First-principles data

CsF3Mo (P4/mmm, No. 123)
functional: r2SCAN+U
formation energy: -2.50 eV per atom

Pb3Zr5 (P6_3/mcm, No. 193)
functional: DFT-r2SCAN
formation energy: -0.38 eV per atom
experimental value: formation enthalpy -404.8 kJ/mol (high-temperature direct synthesis calorimetry)

Fe(OH)Cl (C2/m)
functional: r2SCAN+rVV10
formation energy: -1.20 eV per atom

AuBiCl2S (Cmcm, No. 63)
functional: r2SCAN+D3
formation energy: -0.68 eV per atom

Lu2O2Se (P-3m1, No. 164)
functional: DFT-r2SCAN
formation energy: -3.35 eV per atom

BaF2 (P21/m)
functional: DFT-HSE06
formation energy: -4.00 eV per atom
experimental value: BaF2 (Fm-3m): formation enthalpy -1207.1 kJ/mol (298 K)

Ba2Lu2O7Zr (C2/m, No. 12)
functional: DFT-HSE06
formation energy: -3.30 eV per atom

C7H5N3S2 (P1, No. 1)
functional: DFT-r2SCAN
formation energy: 0.19 eV per atom

B2HNO2 (Cc, No. 9)
functional: DFT-HSE06
formation energy: -1.70 eV per atom

Fe4Mo2O13 (P312, No. 149)
functional: DFT-r2SCAN
formation energy: -1.71 eV per atom

TiNb3O6 (R-3)
functional: DFT-PBE
formation energy: -2.55 eV per atom

AgNa3O2 (Ibam, No. 72)
functional: DFT-HSE06
formation energy: -1.01 eV per atom

MnP-type FeP (Pnma, No. 62)
functional: DFT-PBE
formation energy: -0.63 eV per atom
experimental value: formation enthalpy -117 kJ/mol (298 K)

As2Bi2Sn5Te5 (R-3m, No. 166)
functional: r2SCAN+rVV10
formation energy: -0.20 eV per atom

AcBrCo (P-3m1, No. 164)
functional: r2SCAN+rVV10
formation energy: -1.00 eV per atom

Pt2IBr3 (Cc)
functional: HSE06+D3
formation energy: -0.26 eV per atom

AlAsO4 (P2_12_12, No. 18)
functional: DFT-r2SCAN
formation energy: -2.11 eV per atom
experimental value: AlAsO4 (P3121): formation enthalpy -2.4721 eV/atom (298.15 K)

BBe2LiS4 (Pmn2_1, No. 31)
functional: DFT-PBE
formation energy: -0.92 eV per atom

ordered Ba0.5Sr0.5Rh2Ge2 (P4/mmm, No. 123), spin-restricted
functional: DFT-r2SCAN
formation energy: -0.83 eV per atom

Nb2SiTe4 (P2_1/c, No. 14)
functional: r2SCAN+rVV10
formation energy: -0.56 eV per atom

PbSe2Ta (P-6m2, No. 187)
functional: DFT-r2SCAN
formation energy: -0.77 eV per atom

N3Nb2Re2 (P6_3/mmc, No. 194)
functional: DFT-PBE
formation energy: -0.62 eV per atom

As2MgZn2 (P-3m1, No. 164)
functional: DFT-r2SCAN
formation energy: -0.43 eV per atom

rutile O2Ta
functional: DFT-r2SCAN
formation energy: -2.81 eV per atom

SbAsO4 (P21/m)
functional: DFT-HSE06
formation energy: -1.28 eV per atom

Fe11O16 (P1, No. 1)
functional: r2SCAN+U
formation energy: -1.60 eV per atom

Cs2Cu2HfTe4 (P42/mcm)
functional: DFT-PBE
formation energy: -0.74 eV per atom

KNiPt3O8 (R-3m)
functional: r2SCAN+U
formation energy: -0.95 eV per atom

Ir2LaSb2 (P4/nmm, No. 129)
functional: DFT-r2SCAN
formation energy: -0.75 eV per atom

AgBr6Cs2Na (I4/mmm, No. 139)
functional: HSEsol
formation energy: -1.16 eV per atom

Be2Ir2Sr (I4/mmm, No. 139)
functional: DFT-PBE
formation energy: -0.24 eV per atom

Eu2CoGa7 (Amm2)
functional: DFT-PBE
formation energy: -0.45 eV per atom